Calculated properties

rhombohedral GdGa₃O₆ (space group R3) (+1.2% uniaxial strain parallel to [0001]) was studied in HSE06, where its largest spin moment on one atom equals 6.912 μB, its energy relative to the unstrained cell equals 1.036 meV/atom and its uniaxial stress, positive in tension equals 2.578 GPa. Within TM, triclinic Gd₃CuO₆ (space group P1̄) is found to have a largest spin moment on one atom of 6.743 μB. Within revTPSS, rhombohedral PdNiF₆ (space group R3̄) is found to have a largest spin moment on one atom of 1.622 μB. monoclinic BaCoS₂O₈ (space group C2/m) was studied in PBEsol, where its largest spin moment on one atom equals 2.578 μB. orthorhombic Cs₂Pd₂CoS₄ (space group Fmmm) was studied in N12, where its largest spin moment on one atom equals 0.895 μB. SrMn2Bi2 (space group I4/mmm) (at 0.5 GPa) was studied in r²SCAN+rVV10, where its largest spin moment on one atom equals 4.309 μB. cubic SrPbFeTaO₆ (space group F4̄3m) was studied in vdW-DF (remark: not the ground state), where its largest spin moment on one atom equals 4.041 μB. RbNiSbF6 (space group P3) was studied in r²SCAN+rVV10 (remark: doubtful: it relaxed to a cell whose proportions differ from the given one's by over 8%), where its largest spin moment on one atom equals 1.736 μB. rhombohedral CaReF₆ (space group R3̄) (under biaxial strain of -2% in the (112̄0) plane) was studied in LDA, where its largest spin moment on one atom equals 2.439 μB. Within mBEEF, trigonal LiSrCuF₆ (space group P312) (+2.25% uniaxial strain parallel to [11̄00]) is found to have a largest spin moment on one atom of 1.169 μB, an energy relative to the unstrained cell of 1.047 meV/atom and a uniaxial stress, positive in tension of 1.296 GPa. Within r²SCAN, rhombohedral Mn₂YBiO₆ (space group R3) is found to have a largest spin moment on one atom of 3.863 μB. Within B1WC, Cs₂NaFeCl₆ double perovskite (space group Fm3̄m) (+2.25% [001]/[110] shear strain) is found to have a largest spin moment on one atom of 4.025 μB, an energy relative to the unstrained cell of 0.574 meV/atom and a shear stress of 0.264 GPa. In the lab, unstrained Cs2NaFeCl6 (Fm-3m) shows an ordered moment of 3.4 μB (for Fe, 1.5 K, neutron powder diffraction). Within LDA, tetragonal Cs₂MoOI₅ (space group I4mm) (remark: not the ground state) is found to have a largest spin moment on one atom of 0.899 μB. orthorhombic InGaV₂As₄ (space group Amm2) was studied in HSE06, where its largest spin moment on one atom equals 1.995 μB. Within r²SCAN, tetragonal CeCuOTe (space group P4/nmm) is found to have a largest spin moment on one atom of 0.921 μB. monoclinic K₂CoF₂Br₂ (space group C2/m) (under biaxial strain of +2% in the (001) plane) was studied in r²SCAN+rVV10 (remark: doubtful: the cell isn't fully relaxed), where its largest spin moment on one atom equals 2.558 μB, its energy relative to the unstrained cell equals 3.199 meV/atom and its mean in-plane stress, positive in tension equals 0.813 GPa. Mn2AlSi (space group P4/mmm) was studied in HSE06 (remark: doubtful: the cells may be in different spin or electronic states, so their differences needn't come from the stated change), where its largest spin moment on one atom equals 1.591 μB. Within HSEsol, monoclinic Ca₂VO₃ (space group C2/m) is found to have a largest spin moment on one atom of 2.342 μB. HoCo3B2 (space group P6/mmm) (+3% uniaxial strain along [11-20], other dimensions held) was studied in PBEsol+SOC, where its largest spin moment on one atom equals 3.563 μB. In experiments on unstrained HoCo3B2 (phase not stated), the ordered moment is 5.08 μB (for Ho, 4.5 K, neutron diffraction). Within LDA+U, Ba2FeSbO6 (space group Fm-3m) (remark: not the ground state) is found to have a largest spin moment on one atom of 4.156 μB. Within PBEsol, NiZrO3 (space group R-3) (+1.5% biaxial strain in the (10-10) plane) is found to have a largest spin moment on one atom of 1.562 μB, an energy relative to the unstrained cell of 3.296 meV/atom and a mean in-plane stress, positive in tension of 3.168 GPa. Ba2LaRuO6 (space group P-1) (+1% biaxial strain in the (100) plane, other dimensions held) was studied in PBEsol (remark: not the ground state), where its largest spin moment on one atom equals 1.676 μB, its energy relative to the unstrained cell equals 2.681 meV/atom and its mean in-plane stress, positive in tension equals 2.738 GPa. Measurements on unstrained Ba2LaRuO6 (P-1) find an ordered moment of 1.96 μB (powder, for Ru, neutron diffraction). cubic TaNiCuAl (space group F4̄3m) (fixed TaIrCuAl cell) was studied in HSE06, where its largest spin moment on one atom equals 0.000 μB. tetragonal GdVO₄ (space group P4/nbm) (-1% uniaxial strain parallel to [110]) was studied in optB86b-vdW+U+SOC, where its largest spin moment on one atom equals 6.801 μB and its largest orbital moment on one atom, in size equals 0.007 μB.